First-principles data

| Formula | Space group | System | measured | Theory | Volume [Å3/atom] |
|---|---|---|---|---|---|
| CrIrCoSn | F$\bar{4}$3m, cubic | - | - | SOGGA | 14.1 |
| antifluorite lithia | - | - | volume = 8.23 Å³/atom (diffraction) | r2SCAN meta-GGA | 8.2 |
| C12H8Br2AuN4 | P-1 | under 10 GPa | - | HSE06+D3(BJ) | 9.3 |
| CsRb$_{3}$Cd$_{4}$O$_{2}$Te$_{4}$ | P1, triclinic | - | - | DFT (PBEsol) | 30.7 |
| LaAlF$_{6}$ | Fm$\bar{3}$m, cubic | +2% [110] uniaxial strain | - | CHGNet 0.3.0 (machine-learned potential) | 18.0 |
| Y2Re2CSi2 | C2/m | at 9 GPa | - | DFT (PBEsol) | 15.9 |
| CBr$_{3}$F (fluorotribromomethane) | Pnma, orthorhombic | at p = 6 GPa | - | rVV10 | 20.1 |
| BSe (boron monoselenide) | R$\bar{3}$m, rhombohedral | at p = 3 GPa | - | rev-vdW-DF2 | 15.3 |